Computed values

According to r2SCAN+U, Ra3Fe2O8 (space group R-3m) has a formation energy per atom of -2.01 eV atom⁻¹. At the r2SCAN level, MgMn2S4 (space group Imma) shows a ΔE_hull of 42 meV/atom, a cohesion energy of 3.95 eV atom⁻¹ and a density ρ of 3.30 g cm⁻³. According to r2SCAN, Ba2MgZn3In4 (space group P-4m2) has a R at λ = 450 nm of 57 %, a R at λ = 550 nm of 53 %, a R at λ = 633 nm of 56 % and a R at λ = 650 nm of 55 %. At the HSE06 level, K5Y2Si4O13F (space group No. 11) shows a computed energy band gap of 6.17 eV. According to HSE06, Cs4SrSn3Br12 (space group Im-3m) has a computed energy band gap of 2.01 eV. At the r2SCAN level, P2O5 (space group No. 43) shows a hole effective mass along c of 5.5 m_0, a hole effective mass along the b axis of 11 m_0 and a hole effective mass along the a axis of 26 m_0. At the r2SCAN level, MgZr2Ir5B2 (space group P4/mbm) shows a product of resistivity and electron mean free path along the least favourable axis of 213 ×10⁻¹⁶ Ω m². According to HSE06, Ag2CdO4 (space group No. 141) has a computed smallest valence-to-conduction band separation at the same k-point of 2.27 eV and a computed E_gap with SO coupling of 1.98 eV. At the r2SCAN level, KGaF4 (space group Pnma) shows a mean atoms-in-molecules (AIM) basin volume for K of 18.9 Å3, a mean atoms-in-molecules (AIM) basin volume for Ga of 6.5 Å3 and a mean atoms-in-molecules (AIM) basin volume for F of 14.7 Å3. According to r2SCAN+SOC, La3N2Cl3 (space group Cmcm) has an energy separation of the spin-split valence bands of 0.00 meV, a valence-band spin-splitting strength αv of 0.00 eV Å, a conduction-band spin splitting Δc of 0.00 meV and a conduction-band spin-splitting coefficient α of 0.00 eV Å. At the r2SCAN+rVV10 level, Ca4Te3 (space group R-3m) shows a R at λ = 450 nm of 18 %, a R at λ = 550 nm of 24 %, a R at λ = 633 nm of 19 % and a R at λ = 650 nm of 19 %. According to r2SCAN+U, NaMnF3 (space group No. 62) has a C11 of 126 GPa, a C12 of 43.7 GPa, a C13 of 55.1 GPa, a C22 of 108 GPa, a C23 of 40.0 GPa and a C33 of 95.8 GPa. At the r2SCAN+rVV10 level, Ba2SnTe5 (space group No. 62) shows an average volume per atom of 36.6 A^3/atom. Experiment gives Ba2SnTe5 (P21/c) a volume of 36.63 Å³/atom (293 K, diffraction). According to r2SCAN, Sr8RhAgAu2 (space group No. 10) has a nearest-neighbour Sr–Rh distance of 2.95 angstrom, a nearest-neighbour Sr–Au distance of 3.12 angstrom and a nearest-neighbour Sr–Ag distance of 3.18 angstrom. At the r2SCAN level, Cu2SiS3 (space group No. 36) shows a C11 of 142 GPa, a C12 of 64.7 GPa, a C13 of 50.0 GPa, a C22 of 142 GPa, a C23 of 51.4 GPa and a C33 of 179 GPa. At the r2SCAN+rVV10 level, LiBiNpS4 (space group Imma) shows a main component Vzz of the EFG tensor at Li of 0.008 ×10²¹ V/m², a Li-site field-gradient asymmetry parameter of 0.02, an absolute value of the nuclear quadrupole coupling constant of lithium of 0.0073 MHz, a highest Li NQR frequency of 0.0037 MHz, a main component Vzz of the EFG tensor at Bi of 7.19 ×10²¹ V/m² and a Bi-site field-gradient asymmetry parameter of 0.99. At the r2SCAN+U level, Mn2TiSnO6 (space group No. 146) shows a C11 of 325 GPa, a C12 of 150 GPa, a C13 of 122 GPa, a C33 of 253 GPa, a C44 of 84.6 GPa and a C14 of 2.1 GPa. At the r2SCAN level, Pd4AgSn (space group No. 12) shows an average partial charge on palladium by Bader partitioning of -0.23 e, an average partial charge on silver by Bader partitioning of 0.07 e and an average partial charge on tin by Bader partitioning of 0.83 e. At the r2SCAN+rVV10 level, Ca(AsF6)2 (space group P-4m2) shows an electron DOS effective mass of 0.83 m_0, a NC (300 K) of 1.9e+19 per cm³, an E_CB2 − E_CB1 of 1.05 eV, a hole eff. mass of 6.1 m_0, a valence-band density-of-states effective mass of 7.6 m_0 and a 300 K effective density of valence-band states NV of 5.3e+20 per cm³. According to r2SCAN shifted to the HSE06 gap, PbTiF6 (space group No. 166) has a zero-frequency electronic refractive index of 1.75, an optical dielectric constant of 3.06, a n at 589 nm of 1.77, a static electronic birefringence of 0.036, a 589 nm birefringence of 0.038 and a reciprocal dispersive power of 41. At the r2SCAN level, TaRh3Al2 (space group No. 123) (remark: metallic, and in good metals electrons carry most of the heat) shows an electronic contribution to the thermal conductivity at 300 K (Wiedemann–Franz law) of 87 W/m·K, a Pugh's ratio B/G of 1.87, a longitudinal sound velocity vL of 6.08 km s⁻¹, a sound velocity vT (shear mode) of 3.40 km s⁻¹, a mean acoustic wave velocity of 3.78 km s⁻¹, a Debye characteristic temperature of 467 K and a κL,min of 1.2 W/m·K. At the r2SCAN+rVV10 level, C4H4N4O2 (space group No. 56) shows a main component Vzz of the EFG tensor at O of -21.4 ×10²¹ V/m², an O-site field-gradient asymmetry parameter of 0.77, an absolute value of the nuclear quadrupole coupling constant of oxygen of 13.3 MHz and a highest O NQR frequency of 3.64 MHz. At the r2SCAN+SOC level, Cs2LaTa6O3Br15 (space group No. 163) shows an energy separation of the spin-split valence bands of 0.00 meV, a valence-band spin-splitting strength αv of 0.00 eV Å, a conduction-band spin splitting Δc of 0.00 meV and a conduction-band spin-splitting coefficient α of 0.00 eV Å. According to r2SCAN+rVV10, Cs2PbBi (space group No. 57) has a main component Vzz of the EFG tensor at Pb of -23.0 ×10²¹ V/m², a Pb-site field-gradient asymmetry parameter of 0.90, a main component Vzz of the EFG tensor at Bi of -67.7 ×10²¹ V/m², a Bi-site field-gradient asymmetry parameter of 0.41, an absolute value of the nuclear quadrupole coupling constant of bismuth of 691 MHz and a highest Bi NQR frequency of 114 MHz.